DFT results

Li₂NbBiO₆ (R3), neutral missing Li atom (site 2 of 2), 40-atom cell by vdW-DF -> net spin moment of the cell 1 μB, largest spin moment on one atom 0.194 μB
PtZnSi₂ (P3̄m1) by LDA -> density of states within about 0.4 eV of the Fermi level 0.371 states/eV per atom
rock-salt ScN (Fm-3m), (001) surface, 20.1 Å film by GGA-PBEsol -> mean distance to the nearest neighbour 2.205 Å, distance between the film's outermost nuclei 17.77 Å, shortest distance between two atoms 2.162 Å
ordered Sn₀.₅Ge₀.₅F₂ (P2₁), 2D slab, 2 layers by rVV10 -> calculated smallest direct gap 4.046 eV
CaCdI₄ (P2/m), 2D slab, 3 layers by r2SCAN+rVV10 -> calculated smallest direct gap 2.949 eV
Mo₅B₂Si (Fmmm), Zn atom occupying a Si lattice site, 1 in 4 by LDA -> density of states within about 0.4 eV of the Fermi level 0.585 states/eV per atom
Tl₃AsSe₃ (R3m), (112̄0) facet, 14.7 Å film by WC (remark: doubtful: it includes the strain energy of another functional's geometry) -> surface energy 0.28 J/m2
ordered Cd₀.₅Zn₀.₅O (Pmc2₁), (0 1 0) facet, 6.1 Å film by GGA-PBE -> electron affinity 4.89 eV
GaSc2N3 (P-3m1), (10-10) surface, 10.9 Å film by PET-OMAD-S (machine-learned potential) -> surface energy 2.81 J/m2
BiSbI₆ (R3) by GLLB-SC -> calculated band gap 3.37 eV
PtS₂ (P3̄m1), 2D slab, 2 layers by HSE -> calculated band gap 1.41 eV; vs expt.: PtS2 (1T layered, P-3m1): band gap = 1.03 eV (few layers, film, 3.8 nm, 77 K, STS)
InP, (1 1 0) facet, 8.4 Å film by MACE-MPA-0 (machine-learned potential) -> surface energy 0.56 J/m2; vs expt.: surface energy = 0.86 J/m² (single crystal, (110) face, indentation bend fracture)
Na₃Cl₂I (P3̄m1), (112̄0) facet, 8.5 Å film by HSE -> ionization energy 6.36 eV
Sc2BiSbSe4Te2 (Cm), sheet, 1 layer by PBE+D3(BJ) -> cleavage energy 0.55 J/m2
Sc₂AlN₃ (Immm), (0 0 1) facet, 9.2 Å film by LAK (remark: doubtful: it includes the strain energy of another functional's geometry) -> surface energy 2.76 J/m2
PdNi5 (C2/m), (100) surface, 7.5 Å film by r²SCAN -> density of states within about 0.2 eV of the Fermi level 1.015 states/eV per atom, spin polarisation near the Fermi level -71.62 %, largest spin moment on one atom 0.974 μB
Pt₂CuAl (P4/mmm), Ag atom occupying a Cu lattice site, 25% Ag by r²SCAN -> density of states within about 0.4 eV of the Fermi level 0.212 states/eV per atom
SnSi₄CGe₄ (Imm2), (1 0 0) facet, 5.7 Å film by LDA -> density of states within about 0.2 eV of the Fermi level 0.321 states/eV per atom
HfZrN2 (P4/mmm) by PET-OMat-S (machine-learned potential) -> elastic Debye temperature 516.9 K
TiNbO₄ (Cmmm), (1 0 0) facet, 13.2 Å film by r²SCAN -> density of states within about 0.2 eV of the Fermi level 0.428 states/eV per atom
SnBiSbTe₄ (R3m), 2D slab, 1 layer by rev-vdW-DF2 (remark: doubtful) -> electron affinity 4.56 eV
ordered Ta₀.₅Nb₀.₅N (Imm2), (1 0 0) facet, 4.4 Å film by r²SCAN -> density of states within about 0.2 eV of the Fermi level 0.814 states/eV per atom
PtCdSb₃ (I4mm), 2D slab, 1 layer by GGA-PBE (remark: doubtful) -> work function 4.35 eV
SnPtSeS₃, 2D slab by PET-MAD-S 1.6 (machine-learned potential) -> energy of mixing from SnPtS4 and SnPtSe4 as such sheets 9.619 meV/atom